Simulation summary

TlVO3 [Pbcm] | GGA-PBEsol | lattice parameter along the a axis: 5.168 angstrom | lattice parameter b: 10.96 angstrom | lattice parameter c: 5.761 angstrom | ρ: 6.177 g/cm^3 | mean nearest-neighbor separation: 1.906 angstrom | separation of the closest pair of atoms: 1.638 angstrom [measured: a = 5.16, b = 11.22, c = 5.73 Å (X-ray diffraction, on the paper's own axes), density 6.09 g/cm³ (290 K)]
Au3Mg2 [P-3m1], point defect Pb_Mg, x_Pb = 16.7% | GGA-PBEsol | lattice parameter along the a axis: 4.525 angstrom | lattice parameter c: 5.654 angstrom | doped-site bond distance d_avg, averaged over the 11 nearest neighbours: 3.088 angstrom | relative change in volume per atom: 2.399 %
Bi2Sb4Te9 [P-1] | PBE+D3(BJ) | lattice parameter along the a axis: 4.307 angstrom | lattice parameter b: 10.37 angstrom | lattice parameter c: 11.40 angstrom
ordered Mg0.5Cd0.5S [I-42d] | r²SCAN | lattice parameter along the a axis: 5.764 angstrom | lattice parameter c: 11.54 angstrom
ZrBr3 [P63/mcm] | PBE+D3(BJ) | lattice parameter along the a axis: 6.718 angstrom | lattice parameter c: 6.176 angstrom [measured: a = 6.75, c = 6.32 Å (β-TiCl3 type, X-ray diffraction)]
zincblende GaSb, point defect Ge_Sb, x_Ge = 25% | GGA-PBEsol | lattice parameter along the a axis: 5.999 angstrom | doped-site bond distance d_avg, averaged over the 4 nearest neighbours: 2.463 angstrom | relative change in volume per atom: -5.402 %
InGa3TeSe3 [P3m1], under +2% of biaxial strain in the (0001) plane (on the ordered crystal's own axes) | PBE+D3(BJ) | lattice parameter along the a axis: 3.984 angstrom | lattice parameter c: 16.04 angstrom
ordered Sn0.5Ge0.5O2 [P-421m], point defect Ga_Sn, site fraction 1/4 | r²SCAN | lattice parameter along the a axis: 4.566 angstrom | lattice parameter c: 6.043 angstrom | doped-site bond distance d_avg, averaged over the 6 nearest neighbours: 1.990 angstrom | relative change in volume per atom: -1.881 %
InGaAl2Se6 [R3] | GGA-PBE | lattice parameter along the a axis: 6.626 angstrom | lattice parameter c: 17.96 angstrom
FeNi3B4 [Amm2] | GGA-PBEsol | lattice parameter along the a axis: 5.989 angstrom | lattice parameter b: 2.860 angstrom | lattice parameter c: 7.273 angstrom | ρ: 7.335 g/cm^3 | mean nearest-neighbor separation: 1.943 angstrom | separation of the closest pair of atoms: 1.806 angstrom
Sn2CGe [P-4m2], point defect Sb_Ge, site fraction 1/8 | GGA-PBE | lattice parameter along the a axis: 3.993 angstrom | lattice parameter c: 5.775 angstrom | doped-site bond distance d_avg, averaged over the 4 nearest neighbours: 2.785 angstrom | relative change in volume per atom: 1.924 %
Sn2SiS4 [P21/c] | rev-vdW-DF2 | lattice parameter along the a axis: 8.210 angstrom | lattice parameter b: 8.249 angstrom | lattice parameter c: 11.16 angstrom | β (conventional cell): 116.6 degrees
TaNbTiN3 [P3] | GGA-PBEsol | lattice parameter along the a axis: 5.143 angstrom | lattice parameter c: 2.845 angstrom
fluoroperovskite CsCaF3 | GGA-PBE | lattice parameter along the a axis: 4.578 angstrom [measured: a = 4.524 Å (cubic perovskite)]
Ca3NAs [Pm-3m] | GGA-PBE | lattice parameter along the a axis: 4.770 angstrom | ρ: 3.200 g/cm^3 | mean nearest-neighbor separation: 2.583 angstrom | As–neighbour distance averaged over the 12 closest atoms: 3.373 angstrom
B2 NiMn | GGA-PBE | lattice parameter along the a axis: 2.921 angstrom [measured: a = 2.98 Å (diffraction)]
HgZnSeTe [R3m] | GGA-PBE | lattice parameter along the a axis: 4.417 angstrom | lattice parameter c: 21.37 angstrom | ρ: 6.521 g/cm^3 | mean nearest-neighbor separation: 2.586 angstrom | Te–neighbour distance averaged over the 4 closest atoms: 2.729 angstrom
21R-SiC [R3m], point defect N_C (site 5 of 7), x_N = 4.76% | GGA-PBE | lattice parameter along the a axis: 3.089 angstrom | lattice parameter c: 52.99 angstrom | doped-site bond distance d_avg, averaged over the 4 nearest neighbours: 1.913 angstrom | relative change in volume per atom: -0.566 %
Co2PtNi9 [P4/mmm], point defect Cu_Ni (site 4 of 4), x_Cu = 5.56% | GGA-PBE | lattice parameter along the a axis: 3.580 angstrom | lattice parameter c: 10.66 angstrom | doped-site bond distance d_avg, averaged over the 12 nearest neighbours: 2.510 angstrom | relative change in volume per atom: 0.405 %
ZnO [F-43m] | GGA-PBEsol | lattice parameter along the a axis: 4.551 angstrom [measured: a = 4.47 Å (zinc-blende)]
SrSe [I4/mmm], point defect La_Sr, doped at 1 in 16, biaxially strained by +3% in the (001) plane | GGA-PBEsol | lattice parameter along the a axis: 4.512 angstrom | lattice parameter c: 6.133 angstrom | doped-site bond distance d_avg, averaged over the 6 nearest neighbours: 3.068 angstrom | relative change in volume per atom: -0.377 %
GeSSe [P3m1], point defect P_S (site 1 of 2), x_P = 12.5% | PBE+D3(BJ) | lattice parameter along the a axis: 3.562 angstrom | lattice parameter c: 10.88 angstrom | doped-site bond distance d_avg, averaged over the 3 nearest neighbours: 2.477 angstrom | relative change in volume per atom: -3.994 %
ordered Mg0.4Zn0.6O [Cm], point defect Mn_Zn (site 3 of 3), site fraction 1/9 | DFT-LDA | lattice parameter along the a axis: 10.56 angstrom | lattice parameter b: 3.206 angstrom | lattice parameter c: 7.820 angstrom | doped-site bond distance d_avg, averaged over the 4 nearest neighbours: 1.993 angstrom | relative change in volume per atom: 0.542 %
NaLiSb2Se4 [Cm] | GGA-PBEsol | lattice parameter along the a axis: 5.771 angstrom | lattice parameter b: 5.735 angstrom | lattice parameter c: 11.75 angstrom | ρ: 5.034 g/cm^3 | mean nearest-neighbor separation: 2.646 angstrom | β (conventional cell): 91.78 degrees